Calculated properties

- InGa3P3As (#160): r2SCAN volume 22 Å³ per atom
- SrRu2GeP (#107): SCAN volume 18 Å³ per atom
- BaAu2P4 (#139): BEEF-vdW volume 23 Å³ per atom [experiment: BaAu2P4 (Fddd): volume = 22.54 Å³/atom (293 K, diffraction)]
- Ta2TiSi2C5 (#156), -3% isotropic strain within the (11-20) plane: PET-OMAD-S (machine-learned potential) volume 12 Å³ per atom
- InAl2NP2 (#119), [001] axis strained uniaxially by -4.5%: PBEsol volume 17 Å³ per atom
- SO2 (#19), 2 GPa: HSE06+D3(BJ) volume 15 Å³ per atom [experiment: SO2 (Aea2) at ambient pressure: volume = 18.45 Å³/atom (143 K, diffraction)]
- GaAl5N4P2 (#156): PBEsol volume 13 Å³ per atom
- Ag3PSe4 (#31): PBEsol volume 23 Å³ per atom